Simulation summary

According to DFT-r2SCAN, Rh21Ni2Pt [Immm] has a DOS within ~0.4 eV of E_F of 1.306 states/eV per atom, a spin polarization ratio near the Fermi energy of -1.48 %, a highest spin moment of any atom of 1.061 Bohr magnetons and an E_mix (ref. Rh7Pt and Rh7Ni, both Fm-3m) of 3.834 meV per atom. At the DFT-HSE06 level, an In substitutional on Sn (site 1 of 4) in ordered Sn0.8Ge0.2S0.8Se0.2 [Cm, #8] (1 in every 12 substituted) (remark: doubtful: a missing or small moment may come from starting with too little spin, or none) shows a net spin magnetization integrated over the cell of 0.000 Bohr magnetons and a highest spin moment of any atom of 0.000 Bohr magnetons. At the DFT-r2SCAN level, the neutral O vacancy in a sheet of H3OBr (supercell size: 35 atoms) (remark: doubtful) shows an E_vac − E_VBM of 7.63 eV. According to BEEF-vdW, Zr2RhCo [Cmcm, #63] has a DOS within ~0.4 eV of E_F of 0.741 states/eV per atom. According to DFT-HSE06, Rb4STe [R-3m] has a calculated band gap of 2.56 eV. At the DFT-r2SCAN level, In substituting for Ge in GeO2 [Pnma] (1 in 8) shows a net spin magnetization integrated over the cell of 1 Bohr magnetons and a highest spin moment of any atom of 0.273 Bohr magnetons. According to HISS, a (100)-oriented film of RuIr2Co (film thickness ca. 8 Å, Miller indices {110} referred to the underlying tetragonal lattice) (remark: doubtful) has a work function of 4.73 eV. At the DFT-HSE06 level, RuRhCr2P4 [Pm] (remark: not the ground state; doubtful: the cell isn't fully relaxed) shows a magnetic moment of 0.59 μ_B/atom. At the r2SCAN+rVV10+SOC level, a neutral Zr vacancy (20-fold site) in Zr3Pd2Zn7 [C2/m] (36-atom cell) shows a DOS within ~0.4 eV of E_F of 0.799 states/eV per atom. According to PBEsol+SOC, the neutral In vacancy in ordered In0.25Al0.75P0.75As0.25 [R3m, #160] (supercell size: 32 atoms) (remark: doubtful: the moment doesn't fit the electron count, so bands are partly filled on this k-mesh) has a calculated widest DOS gap near the Fermi level E_F of 0.782 eV and a calculated energy separation between the highest filled and lowest empty states of 0.000 eV. At the DFT (LDA) level, FeIr3 [P4/mmm] shows a DOS within ~0.4 eV of E_F of 1.100 states/eV per atom and a highest spin moment of any atom of 2.197 Bohr magnetons. At the MACE-MPA-0+D3(BJ) (machine-learned potential) level, Sr3ZnTaNbO9 [P3m1, #156] shows an E_form of -2.97 eV per atom. At the r2SCAN+rVV10 level, a Hf substitutional on Al in monoclinic AlNbO4 (Hf doping level: 25%) shows a net spin magnetization integrated over the cell of 1 Bohr magnetons. At the SOGGA level, Cd3SeTe2 [Cc, #9] shows a calculated band gap of 0.47 eV. At the PET-MAD-S 1.6 (machine-learned potential) level, Ca2AgAu3Ge2S4Se4 [P2, #3] shows a largest normal-mode wavenumber at the simulation cell's Brillouin-zone center of 354.3 cm-1. According to DFT-HSE06, the La3Ta2N6 (101) surface [I4/mmm, #139] (thickness t = 7.9 Å) has a calculated lowest direct band-gap energy E_dir of 0.163 eV. At the DFT-r2SCAN level, neutral antisite Se on the As sublattice in K3BiAs6Se12 [P-3, #147] (44-atom supercell, referenced to the pure elements) shows a defect formation energy of 1.44 eV. According to r2SCAN+rVV10, ordered GeSe0.5Te0.5 [Pmc2_1, #26] has a mean atomic volume of 26.2 Å^3/atom. At the r2SCAN+rVV10 level, Cs6AlSb3 [P2_1/m, #11] (remark: doubtful: it includes the strain energy of another functional's geometry) shows an E_form of -0.64 eV per atom. According to DFT-PBEsol, P substituting for Bi in LaGaSbBi [P21] (1 in 8) has a cell parameter a of 4.325 angstrom, a unit cell dimension b of 4.422 angstrom, a c lattice constant of 11.65 angstrom, an average bond length at the dopant site (8 nearest neighbors) of 3.151 angstrom and an atomic volume change ΔΩ/Ω_0 of -1.885 %. According to DFT-r2SCAN, the neutral Ti vacancy in Zn2TiO4 [Imma, #74] (28-atom supercell, referenced to the pure elements) has a defect formation energy of 14.36 eV. According to DFT (LDA), a vanadium substitutional on Si in Cu2HgSiS2Se2 [C2, #5] (1 in every 4 substituted) (remark: doubtful: the moment doesn't fit the electron count, so bands are partly filled on this k-mesh) has a net spin magnetization integrated over the cell of 0.778 Bohr magnetons and a highest spin moment of any atom of 0.793 Bohr magnetons. At the DFT-HSE06 level, Ag substituting for Ni (12-fold site) in Ca3Ni7B2 [C2/m] (1 in 21) shows an energy of substitution of 1.11 eV. According to DFT-HSE06, the BaSrBiAt (11-20) surface [R3m, #160] (thickness t = 10.0 Å) has a calculated lowest direct band-gap energy E_dir of 1.175 eV. At the r2SCAN+SOC level, a Ba substitutional on Sr in Sr3Pt4Zn4 [I-43m, #217] (Ba doping level: 8.33%) shows a DOS within ~0.4 eV of E_F of 0.345 states/eV per atom. At the HSEsol level, the ordered Sn0.5Ge0.5Se0.5Te0.5 (11-20) surface [R3m, #160] (thickness t = 6.3 Å) shows an E_vac − E_VBM of 5.13 eV. At the DFT-PBEsol level, MgLa3Ag4 [P4/mmm, #123] shows a DOS within ~0.4 eV of E_F of 0.907 states/eV per atom. According to DFT-PBEsol, AuCoS2 [R-3m, #166] has an E_form of -0.42 eV per atom. At the PET-OMAD-S (machine-learned potential) level, neutral antisite Zn on the Ga sublattice in YZnGa2 [P4/mmm, #123] (32-atom supercell, referenced to the pure elements) shows a defect formation energy of 0.48 eV. At the r2SCAN+rVV10 level, a Ru substitutional on Fe in FePd3 [P6_3/mmc, #194] (1 in every 6 substituted) shows a DOS within ~0.4 eV of E_F of 0.666 states/eV per atom, a spin polarization ratio near the Fermi energy of -42.16 %, a net spin magnetization integrated over the cell of 25 Bohr magnetons and a highest spin moment of any atom of 3.600 Bohr magnetons. According to PET-OMat-S (machine-learned potential), InAl4As3Sb2 [C2] has a Hill-averaged shear modulus G_H of 31.56 GPa, a Young's modulus (Voigt–Reuss–Hill average) of 79.61 GPa, a VRH Poisson's ratio of 0.261, a Vickers hardness (empirical model) of 4.765 GPa, a polycrystalline longitudinal sound velocity of 4.799 km/s and a transverse sound velocity v_t of the polycrystalline aggregate of 2.728 km/s. As measured, undoped LaVO4 (monoclinic monazite, P21/c) has a band gap of 3.4 eV (powder, 300 K, diffuse reflectance). According to DFT-HSE06, W substituting for V in tetragonal LaVO4 [I41/amd] (1 in 6) has a calculated widest DOS gap near the Fermi level E_F of 4.403 eV and a calculated energy separation between the highest filled and lowest empty states of 0.000 eV.